Calculations on Rb2PdF6 (P63mc) with r2SCAN meta-GGA yield an rms vibrational amplitude of rubidium along a single axis at T = 0 K of 0.052 Å, an rms vibrational amplitude of palladium along a single axis at T = 0 K of 0.039 Å and an rms vibrational amplitude of fluorine along a single axis at T = 0 K of 0.071 Å.

Calculations on hcp Dy (P63/mmc) with HSE06 hybrid DFT yield a V/N of 33 A^3/atom. When it is measured, the volume is 31.53 Å³/atom (49 K, diffraction).

With r2SCAN with HSE06 band edges, we obtain for monoclinic NbAlBaO5 (C2/c, No. 15) (remark: only lower bounds) a p-type doping limit above the VBM of 2.24 eV and an n-type doping limit below the CBM of 0.27 eV.

With r2SCAN meta-GGA, we obtain for tetragonal Ba5Ge2Sb (I4/mcm, No. 140) a magnetic moment per atom of 0.0 μ_B/atom.

With r2SCAN meta-GGA, we obtain for trigonal OsBaTeO6 (P312, No. 149) an electric field gradient (EFG) V_zz at osmium nuclei of -22.7 ×10²¹ V/m² and an EFG asymmetry parameter η at the Os site of 0.00.

Calculations on tetragonal IrLaSi (P4/nmm, No. 129) with r2SCAN meta-GGA yield a modulus of the iridium nuclear quadrupole coupling e²Qq/h of 312 MHz and a highest NQR transition frequency for Ir of 156 MHz.

With r2SCAN meta-GGA, we obtain for monoclinic CuPt6Rh2 (C2/m, No. 12) an electric field gradient (EFG) V_zz at rhodium nuclei of -0.24 ×10²¹ V/m².

Calculations on orthorhombic Hg3Au2Ca2 (Cmmm, No. 65) with r2SCAN meta-GGA yield a modulus of the gold nuclear quadrupole coupling e²Qq/h of 350 MHz and a highest NQR transition frequency for Au of 179 MHz.